Calculated properties

Within r2SCAN+rVV10, CaMgTe2Se8 (space group I-4) (at 8 GPa) is found to have a computed band gap of 0.00 eV.
Within WC, InGa3N4 (space group P-4m2) is found to have a computed band gap of 0.79 eV. In experiments on InGa3N4 (alloy, P63mc), the band gap is 2.55 eV (film, 105 nm, 295 K, optical transmission).
Within DFT (PBEsol), Pb2TiSnO6 (space group R3m) (at the lattice parameters of Pb2ZrSnO6) is found to have a computed band gap of 2.25 eV.
SnSi11 (space group Cm) (-2.25% uniaxial strain along [001]) was studied in PBE0@PBE, where its computed band gap equals 1.49 eV.
Within GW (G0W0@PBE), lead titanate (space group R3m) is found to have a computed band gap of 4.09 eV.
Within HSE06@PBE, MgZnO2 (space group P3m1) is found to have a computed band gap of 3.46 eV. Experiment gives Mg0.5Zn0.5O (alloy) a band gap of 4.5 eV (film).
Within HSE06@PBE, SiGeP2O (space group P21) is found to have a computed band gap of 1.99 eV.
A freestanding sheet of BiSb5Se9 (+2.4% in-plane uniaxial strain perpendicular to the shortest lattice vector, other dimensions fixed) was studied in WC, where its computed band gap equals 0.35 eV.